[r²SCAN] niobium rhenium silicide NbReSi in P-62m: elongation of the equilibrium crystal habit = 1, flatness of the equilibrium crystal habit = 1.15, weighted surface energy of the Wulff shape = 2.263 J/m², ΔEf (5 nm particle) = -0.294 eV atom⁻¹, Wulff crystal sphericity = 0.93
[r²SCAN] fluorpyromorphite (Pb5(PO4)3F): V/N = 15 Å³ per atom
[r²SCAN] Na2Pd3Tl intermetallic in R-3m, neutral Pd vacancy: vacancy-induced Δμ_tot = 0.00 Bohr magnetons
[r2SCANh] Zn8Ge4Si4AsP15 in P1: V/N = 20 Å³ per atom
[GGA-PBEsol] sulvanite-type Cu3VSe4: calculated direct band gap = 1.22 eV, calculated band gap including spin-orbit coupling = 0.80 eV
[r2SCAN+rVV10] Pd3Bi intermetallic in Pmma: V/N = 17 Å³ per atom
[PBE0] Ba4CaMgSi8B4O28 in Cm: magnetic moment = 0.0 μB/atom
[HSE] SiSe2 in Fdd2: calculated band gap = 3.1 eV; vs expt.: SiSe2 (phase not stated): band gap 2.4 eV
[r²SCAN] Y5Ru2 in C2/c, (311) surface: specific surface energy = 1.1 J/m²
[r2SCANh] BaMg8Cd7O16 in P-1: calculated band gap including spin-orbit coupling = 2.89 eV, ρ = 6.18 g/cm3, energy above the lowest-energy combination of other phases = 126 meV/atom
[r²SCAN] Ti2NiAl intermetallic in I4/mmm: bulk modulus = 136 GPa
[GGA-PBEsol] cesium gallium selenide CsGaSe3 in P21/c: bulk modulus = 11 GPa
[r²SCAN] CaCd2 intermetallic in Imma: ρ = 5.62 g/cm3, energy above the lowest-energy combination of other phases = -41 meV/atom, atomisation energy per atom = 1.78 eV atom⁻¹, density of states at the Fermi energy = 0.56 per eV per atom
[r2SCAN+rVV10] Ge3TcS8F48 in C2/m (remark: the magnetic order is undecided): magnetic moment = 0.1 μB/atom
[r2SCAN+rVV10, harmonic] strontium copper zirconium selenide Sr2Cu2ZrSe5 in C2/m: minimum optical phonon frequency at q = 0 (r2SCAN, imaginary given as negative) = 49 cm⁻¹, max. phonon frequency at q = 0 (r2SCAN, without NAC) = 221 cm⁻¹, lowest cell-doubling phonon frequency (r2SCAN, negative if imaginary) = 33 cm⁻¹, softest unstable phonon frequency calculated with the r2SCAN functional (negative, or 0 if there is none) = 0 cm⁻¹, maximum phonon wavenumber at the r2SCAN level = 231 cm⁻¹, mode-averaged phonon frequency ω_avg from the r2SCAN meta-GGA = 131 cm⁻¹
[HSE] magnesium cadmium sulfide MgCdS2 in P-4m2: calculated band gap = 3.1 eV
[r²SCAN] lanthanum nickel silicide La3Ni3Si7 in Amm2, (113) surface, without spin polarization: specific surface energy = 1.3 J/m²
[HSE] NaSrHfNbO6 in F-43m: calculated band gap = 4.0 eV
[r²SCAN] V6IrAl in Pm-3: V/N = 13 Å³ per atom
[r²SCAN] zirconium nickel phosphide Zr2Ni3P3 in Pnma: ρ = 6.74 g/cm3, energy above the lowest-energy combination of other phases = -16 meV/atom, atomisation energy per atom = 5.57 eV atom⁻¹, density of states at the Fermi energy = 0.47 per eV per atom
[r²SCAN] zirconium tantalum boride Zr2TaB6 in P6/mmm, (30-32) surface: specific surface energy = 2.6 J/m²
[r²SCAN] trigonal Mg3Bi2(0001): specific surface energy = 0.3 J/m²
[r2SCAN+rVV10] tantalum nickel telluride TaNiTe2 in Pmna: elongation of the equilibrium crystal habit = 1.13, flatness of the equilibrium crystal habit = 4.38, Wulff area ratio A_{hkl}/A_total for the dominant form = 67 %, weighted surface energy of the Wulff shape = 0.45 J/m², ΔEf (5 nm particle) = -0.299 eV atom⁻¹, Wulff crystal sphericity = 0.65
[HSE] titanium tin oxide TiSnO4 in P2/c: V/N = 11 Å³ per atom
[r²SCAN] Ti4NiBi2 in I4/mcm, (110) surface: *OH adsorption energy ΔE from r2SCAN = -2.20 eV, E_ads(Cl) from r2SCAN = -2.35 eV, r2SCAN adsorption energy of Cl relative to that of OH = -0.148 eV
[r2SCAN+rVV10] mercury tin selenide Hg2SnSe4 in I-4: V/N = 28 Å³ per atom; vs expt.: volume 27.55 Å³/atom (diffraction)
[r²SCAN] KMgBO3 in P213: calculated band gap = 5.1 eV
[r2SCAN, against HSE06's band edges] scandium selenide Sc2Se3 in Fddd, interstitial Fe: min(ET − EV, EC − ET) for the deepest defect level = 0.45 eV
[r²SCAN] ZrNi4Pd intermetallic in F-43m: ρ = 9.40 g/cm3, energy above the lowest-energy combination of other phases = -33 meV/atom, atomisation energy per atom = 5.16 eV atom⁻¹, density of states at the Fermi energy = 0.79 per eV per atom
[r²SCAN] Fe6GaAl5 intermetallic in Cmmm: ρ = 5.84 g/cm3, energy above the lowest-energy combination of other phases = -4 meV/atom, atomisation energy per atom = 4.30 eV atom⁻¹, density of states at the Fermi energy = 0.22 per eV per atom
[derived from HSE06, and from the study of self-trapping (r2SCAN, with the carrier's self-interaction removed), with any spin-orbit correction] magnesium mercury sulfide Mg3HgS4 in P-43m: calculated band gap (including any spin-orbit correction) minus the self-trapped hole level depth = 1.78 eV
[r²SCAN] barium cobalt oxide Ba2CoO4 in I4/mmm: bulk modulus = 91 GPa